crystal, space group, functional, ΔH_f [eV per atom], experiment
dithallium tritelluride (Tl2Te3), #9, BEEF-vdW, -0.19, "Tl2Te3 (C2/c): formation enthalpy = -90.2 kJ/mol, or -0.187 eV per atom (at 298 K, by electromotive force measurements)"
Fe2Ge3, #116, DFT-r2SCAN, 0.10, -